Simulation summary

With PBE, we obtain for Ga₅P₂As₂Sb (space group R3m, no. 160) ((0001)-plane biaxial strain: -3%) a length of lattice vector a of 3.940 angstrom, a cell length c of 50.63 angstrom, a density of 4.992 g cm⁻³, a mean nearest-neighbour (NN) spacing of 2.418 angstrom, a smallest first-neighbour distance of arsenic of 2.440 angstrom and a maximum distance from As to its first-shell neighbors of 2.486 angstrom.
Calculations on Sr2RuNbO6 (space group I4/m) (-0.75% biaxial strain in the (001) plane) with PBEsol yield a length of lattice vector a of 5.534 angstrom, a cell length c of 7.988 angstrom, a density of 6.315 g cm⁻³, a mean nearest-neighbour (NN) spacing of 2.102 angstrom, a smallest first-neighbour distance of strontium of 2.619 angstrom and a maximum distance from Sr to its first-shell neighbors of 2.985 angstrom.
With PBE, we obtain for Zr₂HfCN₂ (space group P3m1, no. 156) (at a pressure of 4 GPa) a length of lattice vector a of 3.250 angstrom, a cell length c of 7.941 angstrom, a density of 9.165 g cm⁻³, a mean nearest-neighbour (NN) spacing of 2.281 angstrom, a smallest first-neighbour distance of nitrogen of 2.272 angstrom and a maximum distance from N to its first-shell neighbors of 2.326 angstrom.
Measurements on AlN (wurtzite, P63mc) find a density of 3230 kg/m³ (300 K). With PBE, we obtain for layered hexagonal aluminum nitride (space group P6₃/mmc, no. 194) a length of lattice vector a of 3.314 angstrom, a cell length c of 4.187 angstrom, a density of 3.418 g cm⁻³, a mean nearest-neighbour (NN) spacing of 1.914 angstrom, a smallest first-neighbour distance of nitrogen of 1.914 angstrom and a maximum distance from N to its first-shell neighbors of 2.093 angstrom.
Calculations on rubidium germanium bromide (space group Pm3̄m, no. 221) (at a pressure of 2 GPa) with LDA yield a length of lattice vector a of 5.238 angstrom, a density of 4.596 g cm⁻³, a mean nearest-neighbour (NN) spacing of 2.836 angstrom and an average distance from the Ge site to its 6 nearest neighbors of 2.619 angstrom.
With PBEsol, we obtain for Ga₂Co₃Mn₃N₂ (space group Pmmm, no. 47) ((100)-plane biaxial strain: -2%) a length of lattice vector a of 3.744 angstrom, a cell parameter along the b axis of 3.639 angstrom, a cell length c of 7.256 angstrom, a density of 8.552 g cm⁻³, a mean nearest-neighbour (NN) spacing of 1.973 angstrom and a smallest first-neighbour distance of cobalt of 1.800 angstrom.
Calculations on AlGa₂P₂As (space group P3m1, no. 156) ((0001)-plane biaxial strain: -1.2%) with PBE yield a length of lattice vector a of 3.900 angstrom, a cell length c of 19.45 angstrom, a density of 3.932 g cm⁻³, a mean nearest-neighbour (NN) spacing of 2.391 angstrom, a smallest first-neighbour distance of aluminum of 2.385 angstrom and a maximum distance from Al to its first-shell neighbors of 2.473 angstrom.
Calculations on Cu₂MnKF₇ (space group C2/m, no. 12) with PBE+U yield a length of lattice vector a of 11.28 angstrom, a cell parameter along the b axis of 7.422 angstrom, a cell length c of 3.943 angstrom and a lattice parameter β (conventional cell) of 100.1 degrees.
With PBEsol, we obtain for Mo₃W₂Ta (space group Pm, no. 6) (ε_[100] = -0.75%, uniaxial) a length of lattice vector a of 2.723 angstrom, a cell parameter along the b axis of 4.475 angstrom, a cell length c of 7.763 angstrom, a density of 14.69 g cm⁻³, a mean nearest-neighbour (NN) spacing of 2.707 angstrom and a smallest first-neighbour distance of molybdenum of 2.685 angstrom.
With PBE, we obtain for CuSbOS (space group R3m, no. 160) a length of lattice vector a of 3.903 angstrom, a cell length c of 16.12 angstrom, a density of 5.467 g cm⁻³, a mean nearest-neighbour (NN) spacing of 2.269 angstrom, a smallest first-neighbour distance of sulfur of 2.283 angstrom and a maximum distance from S to its first-shell neighbors of 2.484 angstrom.
In experiments on Mn3IrN (Pm-3m), a = 3.913 Å. With PBEsol, we obtain for Mn3IrN (space group Pm-3m) (remark: doubtful) a length of lattice vector a of 3.713 angstrom, a density of 12.04 g cm⁻³, a mean nearest-neighbour (NN) spacing of 2.010 angstrom, a smallest first-neighbour distance of manganese of 1.856 angstrom and a maximum distance from Mn to its first-shell neighbors of 1.856 angstrom.
Calculations on RuGe₂ (space group Cmce, no. 64) ((001)-plane biaxial strain: +1%) with r2SCAN yield a length of lattice vector a of 11.94 angstrom, a cell parameter along the b axis of 5.782 angstrom, a cell length c of 5.653 angstrom, a density of 8.385 g cm⁻³, a mean nearest-neighbour (NN) spacing of 2.534 angstrom and a smallest first-neighbour distance of germanium of 2.471 angstrom.
Calculations on NiZr (space group P4/nmm, no. 129) (at a pressure of 7.5 GPa) with PBEsol yield a length of lattice vector a of 3.199 angstrom, a cell length c of 5.934 angstrom, a density of 8.199 g cm⁻³, a mean nearest-neighbour (NN) spacing of 2.609 angstrom and an average distance from the Zr site to its 14 nearest neighbors of 2.948 angstrom.
Calculations on VTi₂TaSi₄ (space group Pmm2, no. 25) with PBEsol yield a length of lattice vector a of 3.474 angstrom, a cell parameter along the b axis of 7.522 angstrom, a cell length c of 4.355 angstrom, a density of 6.420 g cm⁻³, a mean nearest-neighbour (NN) spacing of 2.551 angstrom and a smallest first-neighbour distance of silicon of 2.539 angstrom.
Calculations on TaVC₂ (space group P4/mmm, no. 123) with PBE yield a length of lattice vector a of 3.084 angstrom, a cell length c of 4.338 angstrom, a density of 10.30 g cm⁻³ and a mean nearest-neighbour (NN) spacing of 2.169 angstrom.
In the lab, NiWO4 (P2/c) shows a = 4.599, b = 5.664, c = 4.91 Å (powder X-ray diffraction, on the paper's own axes). Calculations on wolframite-type nickel tungstate (ε_[100] = +2%, uniaxial) with r2SCAN (remark: not the ground state) yield a length of lattice vector a of 4.674 angstrom, a cell parameter along the b axis of 5.618 angstrom, a cell length c of 4.882 angstrom, a density of 7.941 g cm⁻³, a mean nearest-neighbour (NN) spacing of 1.877 angstrom and a smallest first-neighbour distance of oxygen of 1.804 angstrom.